Simulation summary

We ran r²SCAN on GdTaO4 (space group P2/c) and found that its calculated energy gap is 4.51 eV.
When NaAlSe2 (space group I4/mcm) is calculated with DD-r²SCANH with spin-orbit coupling, the calculated energy gap is 4.06 eV.
When Hg2GeTe4 (space group I-4) is calculated with r²SCANh, the calculated energy gap is 0.92 eV. When it is measured, the band gap is 0.4 eV (polycrystal, Goldsmid-Sharp estimate from the measured Seebeck maximum).
We ran r²SCAN on Ba6Pd2O (space group C2/c) and found that its calculated energy gap is 0.00 eV.
We ran r²SCAN on Sr3LaCr2Mo2O12 (space group Pm) and found that its calculated energy gap is 0.00 eV.
We ran evGW0 on zinc aluminate spinel and found that its calculated energy gap is 7.59 eV.
When NdBi2AuO4 (space group P4/mmm) is calculated with HSE06 (remark: 4f levels left out), the calculated energy gap is 1.16 eV.
When Sc2V3O8 (space group C2/m) is calculated with HSE06, the calculated energy gap is 1.92 eV.